With r2SCAN+rVV10, we obtain for CaThSi₃ [#63] a volume of 21.4 Å³/atom.

Calculations on a PtTh₂N₂(011̄2) slab [#164] with DFT-r2SCAN yield an E_surf of 1.02 J/m^2.

Calculations on Y3PdAg2In3 [P-6m2] with DFT-r2SCAN yield a ΔHf of -0.60 eV per atom.

Calculations on (111)-oriented diamond with surface coverages of ⅓ NH₂ and ⅔ H under an applied strain of +3% with DFT-HSE06 yield an ionization energy of 4.06 eV and an E_vac − E_CBM of -1.07 eV.

Calculations on HfO2: monoclinic HfO2 with 1 N and 1 O added, in charge state −1, structure 8da005 with our DFT code (PBEsol) yield an E − E_start of 0.80 eV.

With PET-MAD, by classical dynamics, we obtain for Y₂Ni₂O₇ [#227] (element: O, temperature: 1200, vacancies: 2) (remark: an upper limit) a log10 O self-diffusivity (or upper limit) in MD simulations with a universal machine-learned force field at T = 1200 K and 2% O-site vacancy concentration of -7.66 cm²/s and a log₁₀ of the MD-simulated 1200 K O ionic conductivity σ (O vacancy fraction 2%, universal MLIP, may be an upper limit) of -1.95 S/cm.

Calculations on Si(HPO₃)₂ [#147] with r2SCAN+rVV10 yield a theoretical density of 2.80 g/cm3, an energy relative to competing phases of -2 meV/atom and an E_coh of 5.10 eV per atom.

Calculations on ThNBr [P4/nmm] with r2SCAN+rVV10 yield a theoretical density of 8.52 g/cm3 and an E_coh of 6.48 eV per atom.

With r2SCAN+rVV10, we obtain for the (001) surface of zavaritskite (BiOF) [P4/nmm] (atoms: as cut) a depth of the valence band maximum below the vacuum level in semilocal DFT of 7.30 eV and a semi-local DFT electron affinity (EA) of 3.55 eV.

With r2SCAN+rVV10, we obtain for Au₃InPb [#164] a theoretical density of 13.54 g/cm3, an E_coh of 3.53 eV per atom and a density of states at the Fermi energy of 0.319 per eV per atom.

With r2SCAN+rVV10, we obtain for ZrTiGe [I4/mmm] a volume of 18.1 Å³/atom.

With our DFT code (PBE-D3), we obtain for HF with O=C(O)C(F)Cl at 260 °C and 10000 Pa (remark: the pressure is the additive's, beside 1,000 Pa of HF) a branching fraction of the additive-assisted channel in nitride etching of 0.74, an energy of the additive-mediated transition state on the oxide surface of -0.01 eV, a log10 of the nitride etching rate in nm min⁻¹ of 0.10 and a base-10 logarithm of the selectivity for nitride of 3.40.

Calculations on NaH [Fm-3m] with DFT-r2SCAN yield a volume of 13.8 Å³/atom. When it is measured, the volume is 14.53 Å³/atom (diffraction).

Calculations on NiPdO₄ [#14] with r2SCAN+rVV10 yield a magnetization M of 0.00 μB per atom.

Calculations on BaLu₁₁Ir₁₂ [#123] with DFT-r2SCAN yield a ΔHf of -0.91 eV per atom.

Calculations on Y₃ThN₄ [#166] with DFT-PBE yield a theoretical density of 7.45 g/cm3, an energy relative to competing phases of 14 meV/atom, an E_coh of 6.64 eV per atom and a density of states at the Fermi energy of 0.21 per eV per atom.

With DFT-PBE, we obtain for the high-k/metal gate stack of WC over 2.3 nm HfO₂ over 0.5 nm SiO₂ with 3 N incorporated in the oxygen plane an ideal work of adhesion of 6.41 J/m^2.

Calculations on silicon pyrophosphate (SiP₂O₇) [#176] with DFT-r2SCAN yield a ΔHf of -2.50 eV per atom.

Calculations on Ba2IrI2 [R-3m] with rev-vdW-DF2 (remark: the magnetic order is undecided) yield a magnetization M of 0.20 μB per atom.

With DFT-PBE, we obtain for KLiPt3Ga4 [P4/mmm] a volume of 18.3 Å³/atom.

Calculations on Rb₄GeO₄ [#15] with DFT-r2SCAN yield a theoretical density of 4.18 g/cm3, an energy relative to competing phases of -54 meV/atom and an E_coh of 3.79 eV per atom.

With r2SCAN+rVV10, we obtain for cuprite cuprous oxide a ΔHf of -0.49 eV per atom. Measurements on it find a formation enthalpy of -168.6 kJ/mol (cubic).

With r2SCAN+rVV10, we obtain for Ba₂Ru₃ZnP₄ [#129] a theoretical density of 6.57 g/cm3, an energy relative to competing phases of 172 meV/atom, an E_coh of 4.89 eV per atom and a density of states at the Fermi energy of 0.29 per eV per atom.

Calculations on a Cu₃Ga(101̄0) slab [#194] with RPBE (remark: relaxed again to a volume 8% larger than its try's) yield an Ead of H using RPBE of -0.03 eV, a RPBE-calculated adsorption energy E_ads for CH₃ of 1.09 eV and a RPBE adsorption energy of H relative to that of CH₃ of -1.12 eV.

With DFT-r2SCAN, we obtain for elpasolite Cs₂NaYBr₆ [#225] a ΔHf of -2.11 eV per atom.

With VASP (PBE), we obtain for 5 µm of 2H-AlP, doped to 1e17 cm⁻³ (remark: an upper limit) a log10 of the tunneling current density at breakdown of -20 A/cm².

Calculations on a cubic barium disilicide(110) slab with DFT-PBE yield an E_surf of 0.67 J/m^2.

With DFT-HSE06, we obtain for Ca3V2O8 [C2/m] a calculated VBM–CBM gap of 5.09 eV. In the lab, Ca3V2O8 (R3c) shows a band gap of 3.55 eV (powder, UV-vis diffuse reflectance).

With BEEF-vdW, we obtain for LuY2Pt [Pnma] (compare: mixture) an E_f (BEEF-vdW) of -0.671 eV per atom, a formation energy uncertainty from the BEEF-vdW ensemble of 0.111 eV per atom, an uncertainty in the energy above the competing-phase mixture of 13 meV/atom and an ensemble probability of stability against decomposition into its competing phases of 0.0 %.

Calculations on Hf3SnB [Pm-3m] with r2SCAN+rVV10 yield a volume of 18.9 Å³/atom.

With DFT-r2SCAN, we obtain for LaNiCu₄ [#187] a magnetization M of 0.00 μB per atom.

Calculations on Ca₂BiI [#166] with an optimally tuned hybrid with spin-orbit coupling yield a calculated VBM–CBM gap of 1.41 eV.